Calculated properties

Eu1 K1 S4 Si1 (P21); BEEF-vdW; volume 27 Å³ per atom [experimental value: volume 24.64 Å³/atom (170 K, diffraction)]
perite PbBiO2Cl; optB88-vdW; volume 20 Å³ per atom [experimental value: volume 19.49 Å³/atom (diffraction)]
Rb(H2SeO3)(HSeO3) (P212121); MS2; volume 14 Å³ per atom [experimental value: volume 13.74 Å³/atom (diffraction)]
Cs1 La1 O12 P4 (P21); HSE06+D3; volume 16 Å³ per atom [experimental value: volume 16.23 Å³/atom (293 K, diffraction)]
tetragonal diplatinum silicide; OFR2; volume 15 Å³ per atom [experimental value: volume 15.49 Å³/atom (diffraction)]
Eu3 In2 P4 (Pnnm); LAK; volume 26 Å³ per atom [experimental value: volume 25.59 Å³/atom (90 K, diffraction)]
Co3S4 (Fd-3m); GGA-PBE; volume 14 Å³ per atom [experimental value: volume 14.84 Å³/atom (diffraction)]
Li2SO4·H2O (P21); rev-vdW-DF2; volume 10 Å³ per atom [experimental value: volume 10.33 Å³/atom (diffraction)]
tetradymite-type Sb2Te2Se (R-3m); AM05; volume 31 Å³ per atom [experimental value: volume 30.32 Å³/atom (302 K, diffraction)]
Bi4 Ce3 Pd3 (I-43d); SCAN; volume 25 Å³ per atom
YAG (yttrium aluminium garnet); r²SCAN0; volume 11 Å³ per atom [experimental value: volume 10.77 Å³/atom (293 K, diffraction)]
C15 ErPt2; r²SCANh; volume 18 Å³ per atom [experimental value: volume 18.11 Å³/atom (diffraction)]
B2 LuIr (Pm-3m); vdW-DF2; volume 20 Å³ per atom [experimental value: volume 18.46 Å³/atom (diffraction)]
chalcopyrite cadmium germanium diphosphide; revPBE+D3; volume 22 Å³ per atom [experimental value: volume 22.15 Å³/atom (diffraction)]
Pr1 Pt2 (Fd-3m); revTPSS; volume 19 Å³ per atom [experimental value: volume 19.09 Å³/atom (diffraction)]
LiInS2 (Pna21); r²SCAN; volume 23 Å³ per atom [experimental value: volume 22.43 Å³/atom (diffraction)]